Calculated properties

## InLiTe2 in #160, biaxial ε_∥ = -1%, (0001) plane
optB88-vdW results
remark: doubtful: it includes the strain energy of another functional's geometry
elastic strain energy: 4.377 meV per atom

## Ru2PtNiSi8 in R3m
SevenNet-l3i5 (machine-learned potential) results
K_0: 157 GPa

## Co4ScSi in #187
PBE results
ΔE_f: -0.34 eV per atom

## AlO3Y in #74, biaxial ε_∥ = +1%, (001) plane
HSE06@PBE results
calculated minimum direct energy gap: 6.346 eV

## AlGa2O6Sc in #146
PBEsol results
unit-cell edge length a: 5.042 Å
c-axis lattice parameter: 13.41 Å
density: 5.187 g/cm3
avg. NN distance r_NN: 1.924 Å
shortest Ga–X distance (X in the first shell): 1.923 Å
distance from gallium to the furthest atom in its first coordination sphere: 2.095 Å

## PbSi4C3Ge2 in P3m1
GFN1-xTB (tight binding) results
volume per atom: 16.1 A^3/atom

## Ba2O6TaZr in #123
MACE-MPA-0 (machine-learned potential) results
remark: without LO-TO splitting
highest phonon wavenumber at q = 0 (without LO–TO splitting): 562 1/cm

## Al2GaInO6 in #146
MACE-MPA-0+D3(BJ) (machine-learned potential) results
K_0: 201 GPa

## 6H-SiC in P63mc, started as P63mc (form 2)
GFN1-xTB (tight binding) results
longitudinal sound velocity v_l (polycrystalline): 11.43 km/s
speed of sound (shear waves, polycrystal): 6.782 km/s
Debye temperature from elastic constants: 996.9 K
measured: longitudinal speed of sound = 13300 m/s (6H, 300 K, ultrasonic resonance), Debye temperature = 1200 K (6H, 300 K); SiC (phase not stated): transverse speed of sound = 7.54 km/s (ceramic, armour-grade tile, density 3.152 g/cm3, ultrasonic)

## open-framework Si (Si24), P = 8 GPa
PET-MAD-S 1.6 (machine-learned potential) results
volume per atom: 20.0 A^3/atom
measured: Si (Fd-3m) at ambient pressure: volume = 20.02 Å³/atom (300 K, diffraction)

## Al2Ga4P3As3 in P1, -1% uniaxial strain along [010]
r2SCAN+D3(BJ)-ATM results
elastic strain energy: 0.956 meV per atom
longitudinal stress in uniaxial tension (+) or compression (−): -1.386 GPa

## CoCu3Pt3 in #44, biaxial ε_∥ = +1.5%, (001) plane
PBEsol results
calculated band gap E_g: 0.00 eV

## HfO6Sr2Zr in #14, biaxial ε_∥ = +1.6%, (001) plane
HSE06@PBE results
calculated band gap E_g: 5.61 eV

## zinc-blende BiGa in #216
SCAN results
remark: doubtful
DOS within ~0.2 eV of E_F: 0.107 states/eV per atom

## FH2La in #191, uniaxial strain ∥ [11-20]: +0.8%
PBEsol results
wavenumber of the lowest-lying optical phonon at the Brillouin zone centre (negative if imaginary): 46.32 1/cm

## InNaO in #123
MACE-MPA-0 (machine-learned potential) results
volume per atom: 16.7 A^3/atom

## CrOBr, sheet
WC results
maximum site-projected spin moment: 2.707 μB

## Al2SSe, atomically thin sheet, isotropic in-plane strain of -2%
PBEsol results
remark: doubtful
conduction-band effective mass: 0.50 m0

## Mg2GeO4 in P-3m1, +1.6% uniaxial strain along [11-20], other dimensions held
r2SCAN+D3(BJ) results
directionally averaged hole effective mass (harmonic mean): 6.422 m0

## Co5Cu3 in #187, biaxial ε_∥ = +1.2%, (0001) plane
EAM (force field) results
volume per atom: 11.6 A^3/atom

## AgTa in #65
PBE results
ΔE_f: 0.35 eV per atom

## C4Ge5Si3 in #6
PBE+rVV10L results
DOS within ~0.4 eV of E_F: 0.072 states/eV per atom

## AsGa2In2P3 in #6
r2SCAN results
directionally averaged hole effective mass (harmonic mean): 0.200 m0

## ZrTiN2O in Cc, -1% biaxial strain in the (001) plane
LDA results
directionally averaged hole effective mass (harmonic mean): 1.509 m0

## HfMnO6Sr2 in #123, uniaxial strain ∥ [100]: +4.5%
PBEsol results
remark: not the ground state
magnetic moment per atom: 0.30 Bohr magnetons per atom

## Al2GaN3 in #156, biaxial ε_∥ = +1.5%, (10-10) plane
PBE results
elastic strain energy: 5.921 meV per atom
mean in-plane normal stress in the tension-positive convention: 5.619 GPa

## MgCd2PAs in P3m1, +1.2% uniaxial strain along [11-20]
PBE results
volume per atom: 22.0 A^3/atom

## N3Ti2Zr in #164
LDA results
remark: without LO-TO splitting
highest phonon wavenumber at q = 0 (without LO–TO splitting): 609 1/cm

## PbSb2O6-type CaO6Sb2, uniaxial ε_[1-100] = +2.25%, ε_⊥ = 0
PBEsol results
wavenumber of the lowest-lying optical phonon at the Brillouin zone centre (negative if imaginary): 138.0 1/cm
average high-frequency dielectric constant: 3.649
direction-averaged n(0): 1.910

## N8Si5Zr in #166
GFN1-xTB (tight binding) results
C13: 139.2 GPa
C33: 440.9 GPa
C44: 139.1 GPa

## BiS3Sb in #71
r2SCAN results
density: 5.582 g/cm3
avg. NN distance r_NN: 2.629 Å
unit-cell edge length a: 4.559 Å
lattice parameter b: 4.993 Å
c-axis lattice parameter: 22.32 Å
mean bond length between the S site and its 6 nearest neighbours: 3.001 Å

## Al2Ga3InN6 in #156
SevenNet-0 (machine-learned potential) results
wavenumber of the lowest-lying optical phonon at the Brillouin zone centre (negative if imaginary): 67.38 1/cm